According to r²SCAN+rVV10, orthorhombic AlTe2Tl (Immm) has a net magnetic moment of 0.00 μB/atom.
At the LDA against the same mixture level, tetragonal Cl4MnSr (I41/a) (compare: mixture) shows an energy in LDA above the mixture of its competing phases of 19 meV per atom.
At the r²SCAN+rVV10 level, tetragonal AsMnNa (P4/nmm) shows a calculated least direct gap of 1.27 eV.
According to DFT (r2SCAN), rhombohedral BLi3N2 (R-3m) has a volume of 9.1 Å³/atom. Experiment gives BLi3N2 (P42/mnm) a volume of 9.45 Å³/atom (diffraction).
At the DFT (r2SCAN) level, KIrTe2 (R-3m) shows a shear modulus of 28 GPa and a Young's modulus of 70 GPa.
At the r²SCAN+rVV10 level, SrBi2S4 (Pnma) shows a formation energy of -1.05 eV/atom.
According to r²SCAN+rVV10, RbFeBr4 (I41/a) has a volume of 34.9 Å³/atom.
At the DFT (r2SCAN) level, trigonal AuGaO4Zn2 (P-3m1) shows a net magnetic moment of 0.00 μB/atom.
According to r²SCAN+rVV10, As2TeSe2 (Cm) has a volume of 28.4 Å³/atom.
At the DFT (r2SCAN) level, trigonal CsF6LuPb (P3m1) shows a net magnetic moment of 0.00 μB/atom.
At the PBEsol+DMFT at 600 K level, triclinic IK2NiO6 (P1) (double counting: following, kelvin: 600) shows a magnetic ions' share of the states at the poorer edge of that gap of 46 %.
At the r²SCAN+rVV10 level, monoclinic Ca3Ir2O12Ti2 (Pm) shows a volume of 11.5 Å³/atom.
At the DFT (r2SCAN) level, Ba2TiMoO6 (Fm-3m) shows a density of 6.56 g/cm³, an energy above competing phases of 5 meV/atom, a cohesive energy of 6.16 eV/atom and a states at Fermi level of 0.25 per eV per atom.
At the r²SCAN+U level, Fe3O4 (C2/m) shows a formation energy of -1.57 eV/atom. Experiment gives Fe3O4 (cubic, Fd-3m) a formation enthalpy of -1117 kJ/mol (293 K).
According to DFT (PBE), orthorhombic BeF3Li (Ibam) has a density of 1.91 g/cm³, an energy above competing phases of 3 meV/atom and a cohesive energy of 4.92 eV/atom.
At the hybrid DFT (HSE06) level, monoclinic As2Au2Rb2Zn (C2/m) shows a calculated band gap of 2.36 eV.
According to r²SCAN+U, orthorhombic FeKO2 (P212121) has a net magnetic moment of 0.00 μB/atom.
According to DFT (r2SCAN), orthorhombic CrLi2O4Ti (Imma) has a density of 4.17 g/cm³, a cohesive energy of 5.45 eV/atom and a states at Fermi level of 0.184 per eV per atom.
According to hybrid DFT (HSE06), hexagonal KPbTl (P63/mmc) has a volume of 41.4 Å³/atom.
At the DFT (r2SCAN) level, monoclinic As2Fe2Na (Pm) shows a volume of 19.9 Å³/atom.
At the DFT (r2SCAN) level, NiRh2Al3 (P4/mmm) shows a volume of 12.8 Å³/atom.
According to DFT (r2SCAN), monoclinic Ag2Nb4O11 (C2/m) has a calculated least direct gap of 2.71 eV. In the lab, Ag2Nb4O11 (R3c) shows a smallest direct gap of 3.3 eV (powder, UV-visible diffuse reflectance).
According to DFT (r2SCAN), monoclinic CoFeO5V (C2/c) has a density of 4.27 g/cm³, an energy above competing phases of 35 meV/atom and a cohesive energy of 5.45 eV/atom.
At the DFT (r2SCAN) level, hexagonal GaPtSc (P-62m) shows a density of 9.93 g/cm³, an energy above competing phases of -63 meV/atom, a cohesive energy of 5.33 eV/atom and a states at Fermi level of 0.69 per eV per atom.
According to DFT (r2SCAN), monoclinic Cu4O10Rh5 (C2/m) has a volume of 12.3 Å³/atom.
According to DFT (r2SCAN), tetragonal LaP2Ru2 (I4/mmm) has a shear modulus of 69 GPa and a Young's modulus of 174 GPa.
At the DFT (r2SCAN) level, LaRh4Te (P-6m2) shows a volume of 18.9 Å³/atom.
According to PBE0, KMg(CO3)(HCO3) (P1) has a calculated least direct gap of 6.72 eV, a density of 2.12 g/cm³ and an energy above competing phases of 54 meV/atom.
According to DFT (r2SCAN), trigonal F6IrK2 (P-3m1) has a volume of 14.7 Å³/atom. As measured, F6IrK2 (P-3m1) has a volume of 15.00 Å³/atom (diffraction).
According to DFT (r2SCAN), cubic CoCu7Li4Si4 (P-43m) has a net magnetic moment of 0.00 μB/atom.
According to hybrid DFT (HSE06), orthorhombic AgNbRb2Se4 (Fddd) has a calculated least direct gap of 2.65 eV.
At the DFT (PBE) level, orthorhombic As6Ba3Cr4Mn2 (Immm) shows a largest atomic moment of 3.19 μB, a magnetisation of 0.00 T, a size of the spin polarisation at Fermi level of 0.0 % and a lead of parallel spins over the best other order of -146 meV per magnetic atom.